Calculated properties

Calculations on a neutral Ga-on-Ca antisite in Ca2Rh3NiGa4 (P-4m2) (30-atom cell, from the pure elements) with PBEsol yield a formation enthalpy of 1.8 eV. Calculations on the (100) surface of TiRh5 (Cmmm) (5.7 Å film) with LDA (remark: doubtful: it includes the strain energy of another functional's geometry) yield a γ_surf of 3.2 J/m^2. Calculations on Cu(i) (q = 0) in CuIrCa2N (P4/mmm) (30-atom host supercell, chemical potentials taken from the elemental phases) with PET-MAD-S 1.6 (machine-learned potential) yield a formation enthalpy of 0.5 eV. Calculations on CdPbBr2I2 (C2/m) with N12 (remark: doubtful) yield an average electronic part of the relative permittivity of 4.946 and a long-wavelength index of refraction (isotropic average) of 2.224. With r2SCAN, we obtain for Fe(Ni) in Al4NiRu3 (I4/mmm) (1/4 substitution) (remark: doubtful) a substitutional energy of 1.1 eV. Calculations on Bi substituting for Sn in SnSb2Te4 (R-3m) (1 in 4) with r2SCAN+rVV10 yield a substitutional energy of 0.7 eV. Calculations on AgScGe (P-62m) with r2SCAN yield a crystallographic density Dx of 6.791 g/cm3, an average nearest-neighbor distance of 2.703 Å, an a-axis lattice constant of 6.882 Å, a unit cell dimension c of 4.033 Å and a mean interatomic distance between silver and its 12 nearest neighbouring atoms of 2.961 Å. Experiment gives AgScGe (P-62m) a = 6.865 Å (Guinier powder X-ray diffraction). With r2SCAN, we obtain for the (11-20) surface of SrHgPb (P63mc) (5.0 Å film) a conduction band minimum below the vacuum level of 3.1 eV. With optPBE-vdW, we obtain for the (010) surface of AuPt2Ca3 (Cmmm) (slab thickness = 14.7 Å) a N(E) within ~0.2 eV of EF of 0.336 states/eV per atom. Calculations on Li(i) (q = 0) in ordered Ge0.2Si0.8C (C2) (40-atom host supercell) with rev-vdW-DF2 yield a computed widest gap in the density of states around EF of 0.637 eV and a computed occupied-unoccupied gap of 0.000 eV. With r2SCAN+SOC, we obtain for the (110) surface of TiRuRhZn (F-43m) (4.3 Å film) a N(E) within ~0.2 eV of EF of 0.884 states/eV per atom. With PBEsol+D3(BJ), we obtain for the (110) surface of MgCdSSe (P4/mmm) (8.2 Å film) a N(E) within ~0.2 eV of EF of 0.053 states/eV per atom. Calculations on Sc3CuZn3Si2 (P-62m) with HSE06 yield a N(E) within ~0.2 eV of EF of 0.200 states/eV per atom. With r2SCAN, we obtain for the (100) surface of CuPt5 (C2/m) (slab thickness = 11.6 Å) an E_vac − EF of 5.8 eV. With r2SCAN, we obtain for the (110) surface of Cr4Mo3 (I4/mmm) (slab thickness = 8.4 Å) an average nearest-neighbor distance of 2.429 Å, an extent of the slab's atomic coordinates along the surface normal of 6.453 Å and a shortest nearest-neighbor distance of 2.342 Å. Calculations on Zn(In) (site 2 of 5) in In5Ag8Ni (Amm2) (x_Zn = 10%) with r2SCAN (remark: doubtful: the k-mesh, or the interpolation on it, may be too coarse) yield an a-axis lattice constant of 4.614 Å, a length of lattice vector b of 3.111 Å and a unit cell dimension c of 35.62 Å. With r2SCAN, we obtain for the (11-20) surface of ZnPd2Ba6 (P-31m) (slab thickness = 15.7 Å) a N(E) within ~0.2 eV of EF of 0.686 states/eV per atom. Calculations on a neutral Ti-on-Cu antisite (site 2 of 2) in Ti5Cu3 (P4/mmm) (32-atom cell, Cu-rich) with r2SCAN yield a formation enthalpy of 0.9 eV. With HISS, we obtain for N(O) (next to 2 Ir and 1 Ru) in IrRuO4 (Cmmm) (1/16 substitution) a N(E) within ~0.4 eV of EF of 0.242 states/eV per atom. Calculations on a neutral Sb vacancy in In3SbSe2 (I4/mmm) (30-atom cell, from the pure elements) with PET-OMAD-S (machine-learned potential) yield a formation enthalpy of 0.9 eV. Calculations on S substituting for B in BaIrRhB2 (I-4m2) (1 in 10) with r2SCAN+SOC yield a N(E) within ~0.4 eV of EF of 0.299 states/eV per atom. With SevenNet-l3i5+D3(BJ) (machine-learned potential), we obtain for Sn(Ge) (q = 0) (next to 6 Se) in Sn2Ge2S3Se5 (P3m1) (36-atom host supercell, chemical potentials taken from the elemental phases) a formation enthalpy of -0.5 eV. Calculations on PdPtBa4Br2 (P2/m) with vdW-DF3-opt2 yield a N(E) within ~0.4 eV of EF of 0.533 states/eV per atom. Calculations on Cd(Sn) in SnZnCa (F-43m) (1/8 substitution) with vdW-DF2 yield a N(E) within ~0.4 eV of EF of 0.247 states/eV per atom.